DFT results

formula & symmetry & method & result & measured \\
\hline
AgUOsO$_6$ & No. 4 & r²SCAN & net moment 0.00 μB per atom & - \\
rhombohedral EuSc4S5 & R-3m, No. 166 & r²SCAN & bulk modulus 94 GPa & - \\
FeIF & No. 131 & r2SCAN+U & volume 22.0 Å³ per atom & - \\
sodium hexafluorotantalate & No. 225 & r²SCAN & shear modulus 11 GPa; Young's modulus 29 GPa & - \\
V$_4$NiZnB$_4$ & No. 25 & r²SCAN & shear modulus 176 GPa; Young's modulus 424 GPa & - \\
CsBeTaO$_4$ & No. 216 & r²SCAN & net moment 0.00 μB per atom & - \\
Li$_3$EuMoN$_4$ & No. 23 & GGA-PBEsol & energy to lift an f electron into the empty bands, in the Hubbard-I limit 7.6 eV & - \\
Ba$_2$PbTiO$_6$ & No. 38 & HSE & calculated least direct gap 2.58 eV; density 7.19 g/cm³; energy above competing phases 14 meV/atom & - \\
NaCuMn$_2$F$_8$ & No. 3 & r²SCAN & density 3.96 g/cm³; energy above competing phases 15 meV/atom; cohesive energy 4.19 eV/atom & - \\
LiBeAs & No. 129 & GGA-PBE & density 3.48 g/cm³; energy above competing phases -113 meV/atom; cohesive energy 3.26 eV/atom & density = 3.41 g/cm³ (ZrSiS type, single crystal) \\
Be3ScN3 & P63/mmc & HSE & calculated least direct gap 3.61 eV & - \\
HfZr$_2$Ir$_3$Sb$_3$ & No. 44 & r²SCAN & density 11.43 g/cm³; cohesive energy 6.28 eV/atom & - \\
K3NaS2 & P4/nmm & HSEsol & energy of formation -1.15 eV per atom & - \\
Rb$_3$Mn$_2$Cl$_8$ & No. 38 & r2SCAN+U & density 2.68 g/cm³; energy above competing phases 45 meV/atom; states at Fermi level 0.21 per eV per atom & - \\
Cs2LiScI6 & Fm-3m & HSE & calculated least direct gap 3.26 eV & - \\
lithium metaborate & No. 19 & G0W0 with the Bethe-Salpeter equation (from r2SCAN) & energy of the lowest direct exciton by G0W0 and the Bethe-Salpeter equation 10.43 eV; calculated binding energy of the exciton that the optical gap counts 1.26 eV & - \\
Tm$_2$TeS$_2$ & No. 164 & r²SCAN & energy of formation -2.10 eV per atom & - \\
TiMoPd$_6$ & No. 194 & r²SCAN & largest atomic moment 1.65 μB; magnetisation 0.21 T; size of the spin polarisation at Fermi level 53 %; lead of parallel spins over the best other order 66 meV per magnetic atom & - \\
Na$_2$Mn(SO$_4$)F$_2$ & No. 15 & r²SCAN & calculated least direct gap 3.71 eV & - \\
Ca$_2$Ir$_2$PtSi & No. 12 & r²SCAN & net moment 0.00 μB per atom & - \\
RbAuTe & No. 51 & HSEsol & volume 35.9 Å³ per atom & volume = 36.20 Å³/atom (diffraction) \\
(NS2F4)(AsF6) & P21 & r2SCAN+D4 & volume 15.1 Å³ per atom & (NS2F4)(AsF6) (Pbca): volume = 15.87 Å³/atom (diffraction) \\
MnCo$_2$Ga$_5$ & No. 131 & r²SCAN & spin polarisation of a current along its best direction 0.0 %; largest altermagnetic splitting 0.00 eV; mean altermagnetic splitting 0.000 eV; lead of the best altermagnetic order over the best other -50.0 meV per magnetic atom & - \\
Cs$_3$AcBr$_6$ & No. 14 & GGA-PBE & density 3.70 g/cm³; energy above competing phases 11 meV/atom; cohesive energy 3.36 eV/atom & - \\